Simulation summary

Crystal, Space group, System, measured, Functional, Remark, Result
Ge₃Hf₃N₈, P6̄, -, -, PET-OMat-S (machine-learned potential), -, ΔHf -0.8 eV per atom
MnCoPtNi, Pmmm, -, -, PBEsol, -, average volume per atom 12 Å3/atom
YAg₂P₂, I4/mmm, -, -, PBE, -, density 6.493 g/cm3; average nearest-neighbor distance ⟨dNN⟩ 2.631 Å; unit-cell edge length a 3.941 Å; c-axis length 12.07 Å; average of the 4 shortest interatomic distances from the Ag site 2.690 Å
CaMg2Cl6, -, sheet, -, PBEsol, -, average nearest-neighbor distance ⟨dNN⟩ 2.519 Å; thickness between the outermost atoms 2.853 Å; unit-cell edge length a 3.741 Å; unit cell dimension b 19.59 Å; average of the 3 shortest interatomic distances from the Cl site 2.576 Å
CoPtPd₂Ni₄, P4mm, -, -, r2SCAN, -, DOS within ~0.2 eV of EF 0.797 states/eV per atom; spin polarization around the Fermi energy -61.74 %; maximum spin magnetic moment on a single atom 2.175 Bohr magnetons
RuFe₃Si₄, R3, +1% (0001) biaxial strain, -, PBEsol, doubtful: the gap is so narrow that the bands may be crossed or inverted, computed band gap Eg 0.1 eV
ZnCdPbO₃, P4mm, pressurized to 1.5 GPa, -, r2SCAN, -, computed band gap Eg 0.0 eV
Hf₂TiC₂O, I4/mmm, -, -, rev-vdW-DF2+U, -, DOS within ~0.2 eV of EF 0.312 states/eV per atom
Au4C3, R-3m, -, -, PET-OMat-S (machine-learned potential), doubtful: it relaxed to a cell whose proportions differ from the given one's by over 8%, average volume per atom 16 Å3/atom
TaAsCl, P6₃mc, -, -, LDA, doubtful: it includes the strain energy of another functional's geometry, relative energy vs. the P6̄m2 ordering with 33% heteroatomic pairs -50.24 meV per atom
TiNb₃Co₄, P4/mmm, -1% (001) biaxial strain, -, PBE, -, ε⊥ (normal to the (001) plane) 1.160 %
Ba₂SnTiO₆, P4/mmm, -, -, PBEsol, -, frequency of the lowest Γ-point optical mode (negative values denote imaginary frequencies) -234.1 cm-1; average high-frequency dielectric constant 5.488; directionally averaged long-wavelength refractive index 2.343; ne − no -0.032
Fe₃Si, Fm3̄m, -, "ordered moment = 1.35 μB (DO3 ordered, for Fe, polarized neutron diffraction)", PBEsol, -, DOS within ~0.2 eV of EF 0.828 states/eV per atom; avg. Fermi velocity vF 2.273 10⁵ m/s; spin polarization around the Fermi energy 3.57 %; maximum spin magnetic moment on a single atom 2.464 Bohr magnetons
NaAg4Cl5, C2/m, on the lattice of NaAg4Br5, -, PBE, -, average electron effective mass 0.33 m_e
orthorhombic LaTiO₃, Pnma, -, volume = 12.52 Å³/atom (diffraction), PBEsol, -, average volume per atom 12 Å3/atom
ordered Sn₀.₅Ge₀.₅S, -, "2D form, lattice parameters set to SnGeSe₂ values", -, MS2, -, valence band maximum below the vacuum level 5.4 eV
Ir₃In, Pm3̄m, -, -, AM05, -, Poisson's ratio from the Hill-averaged bulk and shear moduli 0.344; longitudinal acoustic velocity (polycrystalline average) 4.679 km/s; aggregate shear-wave velocity VS 2.283 km/s; ΘD (elastic) 308.4 K
Zn₂PI, P3m1, -, -, PBE+D3(BJ), without LO-TO splitting, top zone-centre optical mode 351 cm-1
GaBPAs, R3m, -, -, PET-MAD-S 1.6 (machine-learned potential), -, frequency of the lowest Γ-point optical mode (negative values denote imaginary frequencies) 121.0 cm-1
ZrIrSi, Pnma, -, -, r2SCAN, -, DOS within ~0.4 eV of EF 0.497 states/eV per atom
SnSi5C6, C2, at 15 GPa, -, LDA, -, average volume per atom 10 Å3/atom
ordered Sn₀.₁₂₅Ge₀.₁₂₅Si₀.₇₅, Cm, ordered Cm structure with 67% unlike-atom pairs, -, PET-OMat-S (machine-learned potential), -, average volume per atom 22 Å3/atom
Fe2CoNi, Pmmm, -, -, PW91, -, net spin moment 1.8 Bohr magnetons per atom
CdZn₃SSe₃, R3m, -, -, LDA, -, average volume per atom 22 Å3/atom
MoN, P63/mmc, -1% biaxial strain in the (0001) plane, -, MACE-MPA-0 (machine-learned potential), -, strain energy 5.203 meV per atom; average in-plane stress (σxx + σyy)/2 (tensile > 0) -8.630 GPa
Cs₂TiWCl₆, P3̄m1, -, -, PBE, -, average volume per atom 28 Å3/atom
ZrTa2, I4/mmm, -1.5% uniaxial strain along [001], -, PBEsol, without LO-TO splitting, top zone-centre optical mode 181 cm-1
BaSnZr2O6, Pmm2, -, -, PBE, -, average electron effective mass 0.79 m_e
ZrPCl, P3m1, +1.6% (0001) biaxial strain, -, LDA (VWN), -, computed band gap Eg 1.7 eV
ordered ZrBr₂.₅Cl₁.₅, P1, -, -, PET-OMat-S+D3(BJ) (machine-learned potential), -, average volume per atom 31 Å3/atom
Co4NiSi10, I4/m, -, -, PET-OMat-S (machine-learned potential), -, G_Hill 62.32 GPa; Young's modulus (Voigt–Reuss–Hill average) 165.9 GPa; elastic stiffness constant C11 235.3 GPa; elastic stiffness constant C12 123.1 GPa; elastic stiffness constant C13 132.3 GPa; elastic stiffness constant C33 224.4 GPa
AuHO₂, -, 2D form, -, PBE, -, unit cell dimension b 4.587 Å; thickness between the outermost atoms 1.129 Å; shortest bond length from H to its first coordination sphere 1.067 Å; longest H–neighbour distance in the first coordination sphere 1.067 Å